## Ag2CdSiS2Se2 in C2, -1.6% biaxial strain in the (001) plane
PBEsol results
atomic volume: 22.8 Å^3/atom

## Ga5H9 in I4mm, at 2 GPa
LDA results
calculated bandgap energy: 1.05 eV

## Au2In2Sb in P-3m1, +1% biaxial strain in the (0001) plane
PBEsol+D3 results
remark: doubtful
density of electronic states g(E) within roughly 0.2 eV on either side of the Fermi level: 0.397 states/eV per atom

## Ga4NP2As in Pm
PET-OMAD-S (machine-learned potential) results
enthalpy of formation: -0.29 eV atom⁻¹

## Ba3CaIr2O8 in P-3m1
LDA results
calculated bandgap energy: 0.00 eV

## RbTiPO5 in Pna21, at 2.5 GPa
HSE06 results
calculated smallest valence-to-conduction band gap at the same k-point: 4.873 eV
directionally averaged hole effective mass (harmonic mean): 1.832 m_e
lab value: RbTiPO5 (Pna21) at ambient pressure: optical gap 3.35 eV (along b, polarized transmission)

## KGaSe2 in I-42d
PET-OMAD-S (machine-learned potential) results
elastic constant C11: 61.38 GPa
elastic constant C12: 22.90 GPa
elastic constant C13: 18.58 GPa
elastic constant C33: 22.06 GPa
elastic constant C44: 12.78 GPa

## C14H18Br2At2N2 in P-1, at 4.5 GPa
r2SCAN+rVV10 results
atomic volume: 9.8 Å^3/atom

## Pb3HgTe4 in R-3m
PBEsol results
enthalpy of formation: -0.27 eV atom⁻¹

## ScRh4Al3 in R-3m, on the lattice of ScRh4Ga3
PBEsol results
B0: 188 GPa

## NbCr4Mo2 in R-3m
vdW-DF-C09 results
density of electronic states g(E) within roughly 0.2 eV on either side of the Fermi level: 0.641 states/eV per atom

## Pb3CdSSe3 in Imm2, -1% uniaxial strain along [100]
r2SCAN+rVV10 results
a: 4.062 angstrom
unit-cell edge length b: 8.600 angstrom
c-axis lattice parameter: 12.25 angstrom
density: 7.786 g cm⁻³
nearest-neighbor distance averaged over all atoms: 2.776 angstrom
minimum distance from S to its nearest neighbors: 2.694 angstrom